Crystal, Space group, System, observed, Functional, Result
tetragonal MoPd4, No. 87, "biaxial ε∥ = +3%, (001) plane", -, LDA (VWN), N(E) within ~0.2 eV of EF 0.805 states/eV per atom
trigonal Ca2Au2PSb, No. 156, -, -, WC, N(E) within ~0.2 eV of EF 0.066 states/eV per atom
trigonal Sc2Cu2GeSn, No. 156, -, -, LDA, N(E) within ~0.2 eV of EF 0.196 states/eV per atom
La3In2Si, P-3m1, -, -, LDA, N(E) within ~0.2 eV of EF 0.505 states/eV per atom
orthorhombic Ga3AlNAs3, No. 38, -, -, PBEsol, N(E) within ~0.2 eV of EF 0.131 states/eV per atom
hexagonal Ni2AgSn, No. 194, using the Ni2InSn cell parameters, -, HSE06, N(E) within ~0.2 eV of EF 0.456 states/eV per atom
BaCaSi4, I-4m2, -, -, SOGGA, N(E) within ~0.2 eV of EF 0.284 states/eV per atom
cubic Mn2CrSn, No. 216, -, -, r2SCAN, N(E) within ~0.2 eV of EF 1.068 states/eV per atom; ⟨vF⟩ 3.182 10⁵ m/s; spin polarisation in the vicinity of the Fermi level -49.83 %; maximum spin magnetic moment on a single atom 4.121 Bohr magnetons
rhombohedral Ta2V3Mo, No. 166, -, -, revTPSS, N(E) within ~0.2 eV of EF 0.552 states/eV per atom
tetragonal Cd2Cu, No. 123, -, -, PBEsol, "N(E) within ~0.2 eV of EF 0.223 states/eV per atom; intraband plasma frequency ωp (isotropic average) 8.377 eV; in-plane Drude plasma frequency 8.463 eV; ħω_p,c 8.202 eV; orientationally averaged ρλ figure of merit 10.29 10⁻¹⁶ Ω m²; (ρλ)_ab 10.11 10⁻¹⁶ Ω m²"
IrGe, P213, on the lattice of CoGe, -, PBEsol, N(E) within ~0.2 eV of EF 0.101 states/eV per atom
tetragonal MgLaRu2Ge2, No. 99, -, -, PBEsol, N(E) within ~0.2 eV of EF 0.433 states/eV per atom; G_Hill 44.47 GPa; VRH Young's modulus 115.5 GPa; elastic stiffness c11 195.9 GPa; elastic stiffness c12 69.99 GPa; elastic stiffness c13 54.62 GPa
trigonal TaW2S2Se4, No. 156, -, -, HISS+SOC, N(E) within ~0.2 eV of EF 0.325 states/eV per atom
Mg3Ca, P63/mmc, on the lattice of Mg3Y, -, HSE06, N(E) within ~0.2 eV of EF 0.487 states/eV per atom
tetragonal Sr2Cr3As2O2, No. 119, "biaxial ε∥ = -3%, (001) plane", "unstrained Sr2Cr3As2O2 (I4/mmm): ordered moment = 2.68 μB (for Cr, neutron powder diffraction)", HSEsol, N(E) within ~0.2 eV of EF 0.249 states/eV per atom; spin polarisation in the vicinity of the Fermi level 30.98 %; maximum spin magnetic moment on a single atom 3.484 Bohr magnetons; strain energy per atom 18.82 meV/atom; average in-plane stress (tensile positive) -5.850 GPa
rhombohedral BaZn2Ni, No. 160, -, -, r2SCAN, "N(E) within ~0.2 eV of EF 0.630 states/eV per atom; ⟨vF⟩ 4.677 10⁵ m/s; intraband plasma frequency ωp (isotropic average) 4.665 eV; in-plane Drude plasma frequency 5.262 eV; ħω_p,c 3.150 eV; orientationally averaged ρλ figure of merit 13.55 10⁻¹⁶ Ω m²"